Computed values

formula & space group & system & lab value & method & result \\
\hline
Ge4C & P-1, no. 2 & - & - & DFT-r2SCAN & cell length a 3.686 Å; lattice parameter b 5.278 Å; c-axis length 9.781 Å \\
hexagonal WSi2 & P6222 & Te substituting for W, 1 in 9 & - & DFT-r2SCAN & cell length a 4.665 Å; c-axis length 6.667 Å; average distance from the impurity site to the 10 nearest atoms 2.787 Å; per-atom volume change ΔV/V0 4.651 % \\
Cs4In2S5 & P-1, no. 2 & - & a = 9.687, b = 11.155, c = 7.788 Å (single crystal, 123 K, single-crystal X-ray diffraction, on the paper's own axes) & DFT-HSE06 & cell length a 7.962 Å; lattice parameter b 9.872 Å; c-axis length 11.23 Å \\
ordered Cd0.875Zn0.125S & Imm2, no. 44 & - & - & DFT-r2SCAN & cell length a 7.722 Å; lattice parameter b 10.75 Å; c-axis length 7.740 Å \\
Ba4OBr6 & P63mc, no. 186 & Y_Ba (10-fold site), 1/16 substitution & - & DFT-HSE06 & cell length a 10.43 Å; c-axis length 7.861 Å; mean dopant–nearest-neighbour distance 2.034 Å; per-atom volume change ΔV/V0 -1.039 % \\
Ti3In & Pm-3n & Cd substituting for In, 1 in 8 & - & DFT-r2SCAN & cell length a 5.228 Å; average distance from the impurity site to the 12 nearest atoms 2.911 Å; per-atom volume change ΔV/V0 -0.305 % \\
V3Mn2Al2 & R-3m, no. 166 & - & - & DFT-PBEsol & cell length a 4.148 Å; c-axis length 17.59 Å; theoretical density 6.020 g/cm3; average nearest-neighbor distance 2.379 Å; min. internuclear distance 2.306 Å \\
Nb3WS8 & Cm, no. 8 & - & - & rev-vdW-DF2 & cell length a 5.698 Å; lattice parameter b 3.288 Å; c-axis length 24.34 Å; theoretical density 5.253 g/cm3; average nearest-neighbor distance 2.461 Å; average distance between W and its 6 nearest neighbours 2.442 Å \\
AuGaTe2 & P1, no. 1 & - & - & r2SCAN+D3(BJ) & cell length a 4.337 Å; lattice parameter b 7.527 Å; c-axis length 8.188 Å \\
RbBeI3 & C2/m, no. 12 & Se_I (3-fold site), 1/18 substitution & - & DFT-HSE06 & cell length a 13.18 Å; lattice parameter b 10.19 Å; c-axis length 6.145 Å; average distance from the impurity site to the 2 nearest atoms 2.199 Å; per-atom volume change ΔV/V0 -0.840 % \\
PdCu6 & R-3m, no. 166 & Zn_Cu (site 3 of 3), 1/24 substitution & - & DFT-r2SCAN & cell length a 4.084 Å; c-axis length 17.61 Å; average distance from the impurity site to the 14 nearest atoms 2.687 Å; per-atom volume change ΔV/V0 0.602 % \\
Pd12AuSn3 & P4/mmm, no. 123 & Pt_Pd (site 2 of 5), 1/24 substitution & - & DFT-r2SCAN & cell length a 4.000 Å; c-axis length 15.92 Å; average distance from the impurity site to the 12 nearest atoms 2.831 Å; per-atom volume change ΔV/V0 0.071 % \\